DFT results

Crystal; Symmetry; System; Method; Atomic volume [Å³ per atom]; experiment
MgAl7; P-6m2; -; DFT-PBEsol; 17; -
tetragonal AlInSb₂; P4̄m2, #115; -; DFT-PBEsol; 32; -
rock-salt lithium chloride; Fm3̄m, #225; -; PBE+D3(BJ); 16; volume 17.00 Å³/atom (diffraction)
tetragonal Ag₂Si₂Sr; I4/mmm, #139; -; DFT-PBEsol; 20; volume 20.11 Å³/atom (diffraction)
rock-salt barium selenide; Fm3̄m, #225; (001) biaxial strain, ε = -1%; SCAN; 36; unstrained BaSe (Fm-3m): volume 35.94 Å³/atom (diffraction)
Ba; Im-3m; -; RPBE; 59; volume 63.44 Å³/atom (300 K, diffraction)
cubic Li₂Mg; Fd3̄m, #227; -; PW91; 20; -
rutile lead dioxide; -; -; DFT (r2SCAN); 14; volume 13.88 Å³/atom (diffraction)